* MnO (Pmc21): r2SCAN0 computed band gap 3.14 eV; vs experimental value: MnO (Fm-3m): band gap = 4.1 eV (powder, O K-edge x-ray emission and absorption)
* Sb2STe2 (R3m): HSEsol computed band gap 0.67 eV
* Si2CGe (R3m), -1% biaxial strain in the (0001) plane: GFN1-xTB (tight binding) computed band gap 0.00 eV
* hafnium tetrachloride (P2/c), uniaxially strained by +1% along [001]: HSE06@PBE computed band gap 5.36 eV
* Ba2PbGeO6 (P4/mmm): HSE06 hybrid DFT computed band gap 0.00 eV
* ScGa2Al3N6 (P3m1): HSE03 computed band gap 3.77 eV
* KHgAs3O6 (R3): DFT-LDA computed band gap 1.52 eV
* KFeHf2O6 (Amm2): DFT-LDA computed band gap 0.35 eV
* TiTa2W2Cr (C2/m): PBE+SOC computed band gap 0.00 eV
* AlInO3 (R3c), +1.6% biaxial strain in the (0001) plane, other dimensions held: HSE06@PBE computed band gap 3.83 eV
* lanthanum copper oxyselenide (P4/nmm), -2.4% biaxial (001) strain at constant perpendicular cell length: HSEsol computed band gap 2.58 eV; vs experimental value: unstrained LaCuOSe (ZrCuSiAs type, P4/nmm): band gap = 2.8 eV
* zinc-blende SiSn: DFT-LDA computed band gap 0.40 eV
* platinum disulfide, isolated sheet: HSE06 hybrid DFT computed band gap 2.64 eV
* CsRbFCl (P4mm), +1% uniaxial strain along [110]: r2SCAN meta-GGA computed band gap 5.33 eV
* Cs2SnI6 (Fm-3m), +1.5% biaxial strain in the (001) plane: HSEsol computed band gap 0.62 eV
* Cu2TlTe2 (I4/mmm), lattice fixed to that of Cu2TlSe2: GGA-PBEsol computed band gap 0.00 eV
* molybdenum diselenide, isolated sheet: GGA-PBEsol computed band gap 1.59 eV
* ZrSiC2 (R3m): PBE0 computed band gap 2.42 eV
* HfAsI (P3m1), -2% biaxial strain in the (0001) plane: GW (G0W0 from PBE) computed band gap 1.45 eV
* MgSnTa2O8 (Amm2): HSE06 hybrid DFT computed band gap 3.63 eV
* Zn4S3Se (P3m1): DFT-LDA computed band gap 1.59 eV
* SiZr2GeO8 (Pmm2): GGA-PBE computed band gap 1.59 eV
* In2PSb (P-4m2), lattice fixed to that of In2PAs: r2SCAN meta-GGA computed band gap 0.43 eV
* In4Te2SeS (P3m1), -4.5% biaxial strain in the (0001) plane, other dimensions held: PBE0 computed band gap 1.63 eV
* D022-TiGa3, uniaxially strained by -1% along [110]: GGA-PBE computed band gap 0.00 eV; vs experimental value: unstrained TiGa3 (tetragonal, I4/mmm): band gap = 0 eV (a metal, no gap)
* WMoO6 (P4/mmm), under an applied pressure of 6 GPa: r2SCAN meta-GGA computed band gap 0.22 eV
* ZnTiBr6 (R-3): HSE06 hybrid DFT computed band gap 1.98 eV
* YAl3O6 (R3), uniaxially strained by -3.6% along [0001], zero transverse strain: HSE06@PBE computed band gap 6.93 eV
* Ga5PAs4 (I-4): mBJ computed band gap 1.49 eV; vs experimental value: Ga5PAs4 (alloy, F-43m): band gap = 1.62 eV (300 K)
* pyrite-type ruthenium disulfide, (001) biaxial strain, ε = -1.5%: GGA-PBEsol computed band gap 0.46 eV; vs experimental value: unstrained RuS2 (Pa-3): band gap = 1.38 eV
* Mo4SeTe7 (Pm), +1.5% biaxial strain in the (001) plane: HSE06@PBE computed band gap 1.04 eV
* CsPbBr2I (Amm2), uniaxially strained by +3% along [100], zero transverse strain: GGA-PBEsol computed band gap 1.45 eV